Calculated properties

rhombohedral chromium borate (R-3c, no. 167), FM state; PW91; net magnetization: 0.60 μB/atom
cubic cobalt (Fd-3m, no. 227); PBEsol; net magnetization: 1.72 μB/atom; vs measured: Co (P63/mmc): saturation moment per atom = 1.7 μB (0 K)
tetragonal MnSrSi (P4/nmm, no. 129); LDA; net magnetization: 0.62 μB/atom
rhombohedral Mn2FeCuO6 (R3, no. 146); PBEsol; net magnetization: 0.10 μB/atom
tetragonal MgCoPb2O4 (P4/mmm, no. 123); rVV10; net magnetization: 0.07 μB/atom
hexagonal Co9Fe (P-6m2, no. 187), +4.5% strain applied along the [1-100] axis; PBEsol; net magnetization: 1.71 μB/atom
rhombohedral TiFe2CaO6 (R3, no. 146); PBEsol; net magnetization: 0.00 μB/atom
CeLi2P2 (P4/nmm), on the lattice of CeRh2P2; PBEsol; net magnetization: 0.16 μB/atom
monoclinic Cu3NaF7 (C2/c, no. 15), (010) in-plane biaxial strain of -4.5%, no out-of-plane cell relaxation; PBE (remark: doubtful: the cells may be in different spin or electronic states, so their differences needn't come from the stated change); net magnetization: 0.09 μB/atom
orthorhombic Ti2WHfO8 (C222, no. 21), (001) in-plane biaxial strain of +3%, no out-of-plane cell relaxation; PBEsol; net magnetization: 0.14 μB/atom
hexagonal Co3GdB2 (P6/mmm, no. 191), -3% strain applied along the [0001] axis; r²SCAN; net magnetization: 1.32 μB/atom; vs measured: unstrained Co3GdB2 (P6/mmm): saturation moment per atom = 1.07 μB
Pr2O3 (P-3m1), -0.5% uniaxial strain along [0001]; HSE06; net magnetization: 0.80 μB/atom
FePt2Ni9 (P4/mmm); r²SCAN; net magnetization: 0.88 μB/atom
tetragonal Al2V (I4/mmm, no. 139); r²SCAN (remark: not the ground state); net magnetization: 0.32 μB/atom
tetragonal AlFeLa2O6 (P4/mmm, no. 123); RPBE; net magnetization: 0.36 μB/atom
cubic AuMn (Pm-3m, no. 221); MS2; net magnetization: 0.00 μB/atom
tetragonal MnZrSr2O6 (P4/mmm, no. 123); PBE (remark: not the ground state); net magnetization: 0.30 μB/atom
Heusler Ru2MnSi; PBE (remark: not the ground state); net magnetization: 0.75 μB/atom
rhombohedral Mn3MgLi2O8 (R-3m, no. 166); PBE+U; net magnetization: 0.64 μB/atom; vs measured: Mn3MgLi2O8 (P4332): net moment = 0.643 μB/atom (roughly, at 1.8 K, by magnetisation measurements, on a polycrystal)
orthorhombic zirconium cobalt hydride (Cmcm, no. 63), biaxially strained by +1.5% in the (001) plane; PBE; net magnetization: 0.14 μB/atom
rhombohedral FeBi2ScO6 (R3, no. 146), biaxially strained by -1% in the (0001) plane; HSE06; net magnetization: 0.50 μB/atom
orthorhombic GaCrBa2O5 (Imma, no. 74); r²SCAN; net magnetization: 0.00 μB/atom
VMoS3Se (P3m1); r²SCAN+rVV10; net magnetization: 0.16 μB/atom
V3Se4S2, free-standing 2D crystal; PW91; net magnetization: 0.14 μB/atom